Calculated properties

orthorhombic silicon disulfide, substitutional Se on the S site, 1 of 24 replaced; PBE+D3(BJ); lattice constant a: 5.404 Å; lattice constant b: 9.567 Å; lattice constant c: 5.532 Å; mean distance from the doped site to its 2 nearest neighbours: 2.283 Å; change in volume per atom: 0.708 %
Ti2Co4AgAl in Cmmm, (100) surface, 12.1 Å film; DFT-PBEsol; surface energy: 2.51 J/m²
ScGaAl2O6 (scandium gallium aluminum oxide) in R3, No. 146; GW (G₀W₀@PBE); computed band gap: 6.78 eV
ordered Mg0.5Zn0.5S in R3m, No. 160; DFT-PBEsol; lattice constant a: 3.886 Å; lattice constant c: 19.13 Å; density: 3.064 g/cm³; mean distance to the nearest neighbour: 2.352 Å; shortest distance between two atoms: 2.319 Å
PtNiS2 (platinum nickel sulfide) in R3m, No. 160, 2D sheet, 2 ML; DFT (LDA); cleavage energy: 0.47 J/m²
Y2CdZrO6 (yttrium cadmium zirconium oxide) in P2_1/c, No. 14; MACE-MPA-0 (machine-learned potential); bulk modulus: 111 GPa
CaPbS2 (calcium lead sulfide) in R-3m, No. 166; DFT-PBE; hole mass (harmonic mean over directions): 0.319 m_e
TiSn2S3Se3, 2D sheet; DFT-PBE (remark: doubtful); ionization potential: 5.88 eV
K2S in Fm-3m, (111) surface, 17.0 Å film; DFT-r2SCAN; ionization potential: 3.33 eV
alpha-cadmium sulfate (100), t_film = 9.9 Å; SevenNet-l3i5 (machine-learned potential); surface energy: 0.32 J/m²
MnP-type NiSi in Pnma, (001) surface, 11.0 Å film; DFT (LDA); density of states within about 0.2 eV of the Fermi level: 0.371 states/eV per atom
ordered Sc0.8Al0.2N (100) in C2/m, No. 12, t_film = 9.0 Å; DFT-PBEsol; work function: 3.40 eV
BaSr4 in R-3m, neutral Sr interstitial, 35-atom cell, Sr-rich; optB88-vdW (remark: doubtful: it includes the strain energy of another functional's geometry); formation energy: 1.67 eV
ordered InGa0.5Al0.5O3 in P-6m2, No. 187, substitutional Cd on the In site, 1 of 6 replaced; DFT-PBE (remark: doubtful: it includes the strain energy of another functional's geometry); substitution energy: 2.86 eV
ordered Hg0.5Zn0.5Se0.5Te0.5 (11-20) in R3m, No. 160, t_film = 8.5 Å; DFT (LDA); computed smallest direct gap: 1.062 eV
Al4TeSeSO, 2D sheet; PBEsol+D3(BJ) (remark: doubtful: it includes the strain energy of another functional's geometry); energy of mixing from Al4TeSeS2 and Al4TeSeO2 as such sheets: 25.59 meV/atom
ruthenium (111) in Fm-3m, No. 225, t_film = 6.6 Å; DFT-PBE; mean distance to the nearest neighbour: 2.627 Å; distance between the film's outermost nuclei: 4.235 Å; shortest distance between two atoms: 2.627 Å
Al5InAs3P3 in P1, No. 1; DFT-PBEsol (remark: doubtful); mean electron effective mass: 0.32 electron masses
Na3BN2 in P2_1/c, No. 14, substitutional Hg on the B site, 1 of 4 replaced; DFT-HSE06 (remark: doubtful); computed widest gap near the Fermi level: 1.338 eV
Pd2Pt4Ge3 (palladium platinum germanide) in Amm2, No. 38; PET-OMat-S (machine-learned potential); shear modulus (Hill average): 32.66 GPa; Young's modulus (Hill average): 92.08 GPa; highest zone-centre vibration of the computed cell: 240.2 cm⁻¹; Poisson's ratio (Hill average): 0.409; longitudinal speed of sound in a polycrystal: 3.882 km/s; transverse speed of sound in a polycrystal: 1.520 km/s
Au-Ga-Sn-Bi compound Au2GaSn2Bi in P-4m2, No. 115; DFT-PBEsol; lattice constant a: 4.691 Å; lattice constant c: 6.606 Å; density: 10.39 g/cm³; mean distance to the nearest neighbour: 2.838 Å; mean distance from Bi to its 10 nearest neighbours: 3.178 Å
GeSi2N4 (010) in P2_1/m, No. 11, t_film = 7.4 Å; SCAN; ionization potential: 6.11 eV
DyLaRu6B3C in P-6m2; DFT-PBE; density: 9.920 g/cm³; mean distance to the nearest neighbour: 2.314 Å; lattice constant a: 5.558 Å; lattice constant c: 5.958 Å; mean distance from B to its 6 nearest neighbours: 2.194 Å; mean distance from C to its 6 nearest neighbours: 2.175 Å
InAlO3 in R32, Pb substituting for Al, 1 in 8; DFT-PBEsol (remark: doubtful: it includes the strain energy of another functional's geometry); substitution energy: 6.27 eV
Ca3Cu2O4Cl2 (101) in I4/mmm, No. 139, t_film = 11.4 Å; SevenNet-l3i5 (machine-learned potential); surface energy: 0.75 J/m²
Pt-Al compound PtAl in P4/mmm, No. 123, (110) surface, t_film = 9.1 Å; DFT-PBE; computed band gap: 0.00 eV [measured: bulk PtAl (P213): band gap 0 eV (a metal, no gap)]
Hf4SeS7, sheet; TPSS; computed band gap: 1.07 eV
TaSnSe4 (tantalum tin selenide) in P2/m, No. 10; PET-OMat-S (machine-learned potential) (remark: doubtful: it includes the strain energy of another functional's geometry); formation energy: -0.54 eV per atom
HfMoN2 in P-6m2, (11-20) surface, 8.9 Å film; DFT-PBEsol; surface energy: 1.69 J/m²
ZrSnS2Se2 in P2/m, No. 10; PBE+D3(BJ); lattice constant a: 5.885 Å; lattice constant b: 3.711 Å; lattice constant c: 6.582 Å; β of the conventional cell: 93.80 °
Y2CO in R-3m, No. 166; DFT-PBEsol; lattice constant a: 3.489 Å; lattice constant c: 16.95 Å; density: 5.739 g/cm³; mean distance to the nearest neighbour: 2.450 Å; shortest distance between two atoms: 2.439 Å
ordered In0.8Ga0.2P0.6As0.4 in Cm, No. 8, neutral native P interstitial, 30 atoms/cell; DFT-PBEsol (remark: doubtful: the moment doesn't fit the electron count, so bands are partly filled on this k-mesh); net spin moment of the cell: 0.731 μB; largest spin moment on one atom: 0.134 μB